{"compound": "Al1 Au2 Ga1 O4", "space_group": "P-3m1, no. 164", "method": "SevenNet-l3i5 (machine-learned potential)", "remark": "without LO-TO splitting", "highest phonon wavenumber at q = 0 (without LO–TO splitting) [cm-1]": 654}
{"compound": "Ba1 O6 Pb1 Zr2", "space_group": "P4/mmm, no. 123", "system": "+1.6% [001] uniaxial strain", "method": "PBEsol", "V/N [Å³ per atom]": 14.6}
{"compound": "In3 P1 Sb2", "space_group": "I4/mmm, no. 139", "system": "+1.6% [001] uniaxial strain", "method": "PBE", "DOS within ~0.2 eV of EF [states/eV per atom]": 0.601, "strain energy [meV atom⁻¹]": 1.221, "σ_uniaxial (tensile > 0) [GPa]": 0.890}
{"compound": "Ba4 O12 Sn1 Zr3", "space_group": "P4/mmm, no. 123", "system": "+2% isotropic strain within the (001) plane", "method": "vdW-DF-cx", "calculated direct band gap [eV]": 2.813}
{"compound": "As1 Na6 P1 S4 Se4", "space_group": "P1, no. 1", "method": "GLLB-SC", "calculated energy band gap [eV]": 2.16}
{"compound": "Ge1 Hf2 O8 Si1", "space_group": "I-4m2, no. 119", "system": "under +1.5% shear between [110] and [001]", "method": "PBEsol", "calculated direct band gap [eV]": 4.794}
{"compound": "calcite-type indium borate", "system": "-1.5% isotropic strain within the (0001) plane", "method": "GW (G0W0 from PBE)", "calculated energy band gap [eV]": 5.02, "measured": "unstrained InBO3 (calcite type, R-3c): band gap 5.3 eV (powder)"}
{"compound": "grattarolaite (Fe3PO7)", "space_group": "R3m, no. 160", "method": "PBEsol", "remark": "not the ground state; without LO-TO splitting", "highest phonon wavenumber at q = 0 (without LO–TO splitting) [cm-1]": 1020}
{"compound": "Al4 Co1 Pt1 Ru2", "space_group": "Cmmm, no. 65", "method": "MACE-MPA-0 (machine-learned potential)", "Voigt–Reuss–Hill shear modulus [GPa]": 107.1, "polycrystalline Young's modulus (Hill) [GPa]": 272.6, "ν (Hill average)": 0.273, "polycrystalline longitudinal sound velocity [km/s]": 6.250, "transverse wave speed cT in a polycrystalline solid [km/s]": 3.495, "Debye temperature from elastic constants [K]": 488.2}
{"compound": "β-cristobalite silica", "space_group": "Fd-3m, no. 227", "method": "GW (G0W0 from PBE)", "calculated direct band gap [eV]": 8.488, "measured": "SiO2 (P42/mnm): optical gap 8.75 eV (single crystal, 290 K, optical absorption threshold)"}
{"compound": "PdBr2", "system": "sheet", "method": "PBEsol", "lowest optical phonon frequency at Γ (imaginary shown as negative) [cm-1]": -29.86}
{"compound": "β-strontium cyanamide", "method": "PBE", "calculated direct band gap [eV]": 4.165}
{"compound": "Se3 Te1 W2", "space_group": "Pmc2_1, no. 26", "method": "HSEsol", "calculated energy band gap [eV]": 1.25}
{"compound": "Al6N3PAs2", "space_group": "Cm", "system": "-4.5% uniaxial strain along [001]", "method": "revPBE+D3(BJ)", "strain energy [meV atom⁻¹]": 10.63, "σ_uniaxial (tensile > 0) [GPa]": -5.089}
{"compound": "CoF2", "space_group": "P42/mnm", "system": "+1.6% biaxial strain in the (001) plane", "method": "PBEsol", "lattice constant a [Å]": 4.689, "c-axis lattice parameter [Å]": 3.142, "density [g/cm³]": 4.659, "average nearest-neighbor distance ⟨dNN⟩ [Å]": 2.005, "minimum first-shell distance around Co [Å]": 2.005, "maximum first-shell bond length around cobalt [Å]": 2.046, "measured": "unstrained CoF2 (P42/mnm): density 4.46 g/cm³ (298 K); unstrained CoF2 (tetragonal, P42/mnm): a = 4.71, c = 3.169 Å"}
{"compound": "Hf3N4", "space_group": "Fd-3m", "method": "RPBE", "calculated direct band gap [eV]": 1.140, "measured": "Hf3N4 (I-43d): band gap 1.8 eV (at an unstated temperature, by x-ray absorption and emission)"}
{"compound": "I3 O9 Sc1", "space_group": "P6_3, no. 173", "method": "HSE03", "calculated direct band gap [eV]": 4.525, "measured": "band gap 4.52 eV (UV-vis-NIR optical absorption edge)"}
{"compound": "Mn6 Na5 O12", "space_group": "P1, no. 1", "method": "r2SCAN", "largest local magnetic moment (spin contribution) [Bohr magnetons]": 3.750}
{"compound": "barium nickel tungstate", "space_group": "Fm-3m, no. 225", "method": "PBEsol", "lattice constant a [Å]": 8.024, "density [g/cm³]": 7.884, "average nearest-neighbor distance ⟨dNN⟩ [Å]": 2.129, "minimum first-shell distance around Ba [Å]": 2.838, "maximum first-shell bond length around barium [Å]": 2.838, "measured": "a = 8.075 Å (polycrystal, powder X-ray diffraction)"}
{"compound": "FeB-type titanium monosilicide", "method": "r2SCAN", "lattice constant a [Å]": 6.511, "b-axis length [Å]": 3.633, "c-axis lattice parameter [Å]": 4.991, "density [g/cm³]": 4.273, "average nearest-neighbor distance ⟨dNN⟩ [Å]": 2.476, "minimum first-shell distance around Si [Å]": 2.390, "measured": "a = 6.55, b = 3.64, c = 4.99 Å (published cell of synthetic TiSi, on the paper's own axes), density 4.34 g/cm³ (orthorhombic, printed as specific gravity)"}
{"compound": "S1 Te1 W1", "space_group": "P-6m2, no. 187", "method": "MACE-MPA-0 (machine-learned potential)", "remark": "doubtful: it includes the strain energy of another functional's geometry", "enthalpy of formation [eV atom⁻¹]": -0.35}
{"compound": "O6 Pb2 Sn1 Ti1", "space_group": "P4/mmm, no. 123", "method": "PBE", "V/N [Å³ per atom]": 13.2}
{"compound": "C4 Ge2 Pb3 Sn3", "space_group": "P3m1, no. 156", "method": "rev-vdW-DF2", "DOS within ~0.4 eV of EF [states/eV per atom]": 0.276}
{"compound": "C1 N2 Nb4", "space_group": "I4/mmm, no. 139", "system": "+1.5% isotropic strain within the (001) plane", "method": "PBE", "calculated energy band gap [eV]": 0.00}
{"compound": "Be3 O4 V1", "space_group": "Pm-3m, no. 221", "method": "r2SCAN", "magnetization M [μ_B/atom]": 0.00}
{"compound": "rock-salt YTe", "space_group": "Fm-3m", "method": "PBE", "remark": "without LO-TO splitting", "highest phonon wavenumber at q = 0 (without LO–TO splitting) [cm-1]": 165}
{"compound": "B1 C1 Co4", "space_group": "I422, no. 97", "method": "PBEsol", "remark": "doubtful", "magnetization M [μ_B/atom]": 0.66}
{"compound": "SnPbGe2", "space_group": "P-4m2", "method": "MS2", "DOS within ~0.2 eV of EF [states/eV per atom]": 0.088}
{"compound": "Rb2Li3CoO4", "space_group": "Ibam", "method": "PBE+U", "lattice constant a [Å]": 4.982, "b-axis length [Å]": 9.919, "c-axis lattice parameter [Å]": 11.39}
{"compound": "Cd2 S1 Te1", "space_group": "P3m1, no. 156", "system": "+2% isotropic strain within the (0001) plane", "method": "Stillinger-Weber (force field)", "strain energy [meV atom⁻¹]": 6.815, "half-trace of the in-plane stress tensor (compression negative) [GPa]": 1.868}
{"compound": "Ca1 O4 Pb1 V1", "space_group": "I4mm, no. 107", "method": "LDA", "magnetization M [μ_B/atom]": 0.12}
{"compound": "divanadium hydride", "space_group": "I4_1/amd, no. 141", "system": "-2% isotropic strain within the (001) plane", "method": "r2SCAN", "V/N [Å³ per atom]": 9.3}